{"compound": "As1 Bi1 Hf4 P2", "space_group": "P-6m2, hexagonal", "system": "Ti(Hf) (3-fold site), 1 of 16 replaced", "method": "r2SCAN+SOC", "remark": "doubtful: it includes the strain energy of another functional's geometry", "substitutional energy [eV]": 0.12}
{"compound": "magnesium copper arsenide MgCuAs", "system": "thin (11-20)-oriented layer, ~8 Å thick, indexed on the ordered crystal's axes, outermost Mg replaced by Cd", "method": "DFT (PBEsol)", "EA [eV]": 4.45}
{"compound": "scandium palladium germanide ScPd7Ge2", "space_group": "I4/mmm, tetragonal", "system": "(100) surface plane, 8.0-Å-thick slab", "method": "hybrid DFT (HSE06)", "E_vac − EF [eV]": 4.57}
{"compound": "Ca1 Hg2 Mg1 S7 Zn3", "space_group": "Cm, monoclinic", "method": "optB88-vdW", "calculated bandgap energy [eV]": 1.45}
{"compound": "Hf2NbPd9", "space_group": "P4/mmm", "system": "Zr substituting for Hf, 1 in 4", "method": "hybrid DFT (HSE06)", "substitutional energy [eV]": 0.20}
{"compound": "yttrium scandium aluminum nitride YSc2Al3N6", "space_group": "P-3m1, trigonal", "system": "neutral V(Sc), simulation box of 48 atoms", "method": "PBE0", "remark": "doubtful: the moment doesn't fit the electron count, so bands are partly filled on this k-mesh", "calculated largest energy gap near the Fermi level [eV]": 0.490, "calculated gap between the highest occupied and lowest unoccupied levels [eV]": 0.000, "total spin magnetic moment of the cell [μB]": 1.5, "maximum site-projected spin moment [μB]": 0.300}
{"compound": "NiCu8Al3 intermetallic", "space_group": "C2, monoclinic", "system": "Li(Cu) (site 5 of 5), 1 of 32 replaced", "method": "PET-OMAD-S (machine-learned potential)", "substitutional energy [eV]": 0.07}
{"compound": "VCr intermetallic", "space_group": "Imma, orthorhombic", "system": "(010) surface plane, 8.1-Å-thick slab", "method": "DFT (PBEsol)", "E_vac − EF [eV]": 4.77}
{"compound": "Pb4Sn3S5Se2", "space_group": "Cm", "system": "neutral Pb-on-Sn antisite (site 3 of 3), 42-atom cell", "method": "HISS", "calculated largest energy gap near the Fermi level [eV]": 0.463, "calculated gap between the highest occupied and lowest unoccupied levels [eV]": 0.463}
{"compound": "rocksalt ZnO", "space_group": "Fm-3m, cubic", "system": "Ag(Zn), 1 of 16 replaced", "method": "r2SCAN+rVV10", "total spin magnetic moment of the cell [μB]": 0.938, "maximum site-projected spin moment [μB]": 0.314}
{"compound": "hafnium tantalum germanide HfTa2Ge2", "space_group": "P4/mbm, tetragonal", "method": "DFT (r2SCAN)", "a-axis length [Å]": 6.953, "c [Å]": 3.533}
{"compound": "Ge1 Si1", "space_group": "P-4m2, tetragonal", "system": "C(Ge) (next to 2 Ge and 2 Si), 1 of 32 replaced", "method": "HISS", "calculated largest energy gap near the Fermi level [eV]": 1.210, "calculated gap between the highest occupied and lowest unoccupied levels [eV]": 1.210, "lab value": "Si0.5Ge0.5 (alloy, amorphous): optical gap 1.45 eV (film, hydrogenated a-Si,Ge:H, about 50 at.% Ge, glow discharge, Tauc plot)"}
{"compound": "ZrTiN2", "space_group": "I41/amd", "system": "neutral Ti-on-Zr antisite, 32-atom cell, from the pure elements", "method": "DFT (LDA)", "remark": "doubtful: it includes the strain energy of another functional's geometry", "defect formation enthalpy ΔHf [eV]": 0.40}
{"compound": "manganese platinum germanide MnPtGe", "space_group": "P-6m2, hexagonal", "system": "(11-20) surface plane, 8.5-Å-thick slab", "method": "hybrid DFT (HSE06)", "magnetization M [μB per atom]": 1.43}
{"compound": "hafnium niobium aluminum carbide Hf3NbAl2C2", "space_group": "P3m1, trigonal", "system": "(11-20) surface plane, 8.0-Å-thick slab", "method": "HISS", "calculated bandgap energy [eV]": 0.00}
{"compound": "iridium platinum silicide IrPtSi", "space_group": "F-43m, cubic", "system": "Bi(Si), 1 of 8 replaced", "method": "vdW-DF3-opt1", "mean density of states in a window of roughly ±0.4 eV centred on EF [states/eV per atom]": 0.317}
{"compound": "Bi1 Cs4 Cu2 Sb1", "space_group": "Amm2, orthorhombic", "system": "neutral V(Cs) (16-fold site), simulation box of 32 atoms", "method": "r2SCAN+D3(BJ)", "total spin magnetic moment of the cell [μB]": 0.979, "maximum site-projected spin moment [μB]": 0.049}
{"compound": "Na3AlF6", "space_group": "P21/c", "system": "neutral Na vacancy (8-fold site), 40-atom cell", "method": "r2SCAN+D3(BJ)-ATM", "total spin magnetic moment of the cell [μB]": 1, "maximum site-projected spin moment [μB]": 0.110}
{"compound": "niobium selenide Nb5Se4", "space_group": "I4/m, tetragonal", "system": "(101) surface plane, 6.4-Å-thick slab", "method": "DFT (PBEsol)", "mean density of states in a window of roughly ±0.2 eV centred on EF [states/eV per atom]": 0.599}
{"compound": "iron silicide Fe3Si", "space_group": "Fm-3m, cubic", "method": "DFT (LDA)", "mean density of states in a window of roughly ±0.4 eV centred on EF [states/eV per atom]": 1.034, "spin polarisation near the Fermi level [%]": 26.75, "maximum site-projected spin moment [μB]": 2.340, "lab value": "ordered moment 1.35 μB (DO3 ordered, for Fe, polarized neutron diffraction)"}
{"compound": "YClBr2", "space_group": "C2/m", "system": "sheet, 3 layers", "method": "HSE06+D3(BJ)", "calculated Eg (direct) [eV]": 5.205}
{"compound": "Cu6NbO8", "space_group": "Fm-3m", "system": "neutral Cu vacancy, 30-atom cell", "method": "TM", "mean density of states in a window of roughly ±0.4 eV centred on EF [states/eV per atom]": 0.406}
{"compound": "Ti3W3Al2C4", "space_group": "P3m1", "method": "SG4", "mean density of states in a window of roughly ±0.4 eV centred on EF [states/eV per atom]": 0.461}
{"compound": "barium lanthanum tantalum oxide Ba2LaTaO6", "space_group": "C2/m, monoclinic", "system": "As(O) (4-fold site), 1 of 24 replaced", "method": "hybrid DFT (HSE06)", "remark": "doubtful", "calculated largest energy gap near the Fermi level [eV]": 1.835}
{"compound": "YFe4Sn6 intermetallic", "system": "thin (001)-oriented layer, with a thickness of about 9 Å, orientation given in the ordered crystal's own axes", "method": "DFT (PBEsol)", "a-axis length [Å]": 6.586, "mean nearest-neighbour (NN) spacing [Å]": 2.545, "vertical distance between the top and bottom atoms [Å]": 9.275}
{"compound": "monoclinic ScOF", "space_group": "P21/c", "system": "(010) surface, 7.7 Å film", "method": "GLLB-SC", "calculated bandgap energy [eV]": 7.03}
{"compound": "TiV2Co9 intermetallic", "space_group": "P4/mmm, tetragonal", "system": "neutral Vac(Co) (site 1 of 4), simulation box of 48 atoms", "method": "DFT (LDA)", "mean density of states in a window of roughly ±0.4 eV centred on EF [states/eV per atom]": 1.199}
{"compound": "Ca6IrAg5 intermetallic", "space_group": "Cmmm, orthorhombic", "method": "DFT (r2SCAN)", "a-axis length [Å]": 5.103, "b [Å]": 15.31, "c [Å]": 7.343, "density [g/cm^3]": 5.628, "mean nearest-neighbour (NN) spacing [Å]": 3.064, "closest atom–atom distance [Å]": 2.991}
{"compound": "NaPdTl2F6", "space_group": "I4/mmm", "system": "neutral F interstitial, 30-atom cell", "method": "DFT (PBEsol)", "mean density of states in a window of roughly ±0.4 eV centred on EF [states/eV per atom]": 0.290}
{"compound": "S1 Se3 Te2 Y4", "space_group": "C2, monoclinic", "method": "DFT (r2SCAN)", "bulk elastic modulus [GPa]": 45}
{"compound": "barium rhodium oxide Ba4RhO6", "space_group": "I4/mmm, tetragonal", "system": "neutral V(O) (next to 1 Rh), pure-element reservoirs, 33-atom supercell", "method": "DFT (r2SCAN)", "defect formation enthalpy ΔHf [eV]": 2.80}
{"compound": "In2GaAl3P6", "space_group": "P3m1", "system": "Pb substituting for In (site 1 of 2), 1 in 6", "method": "hybrid DFT (HSE06)", "remark": "doubtful", "calculated largest energy gap near the Fermi level [eV]": 0.689, "total spin magnetic moment of the cell [μB]": 0.999}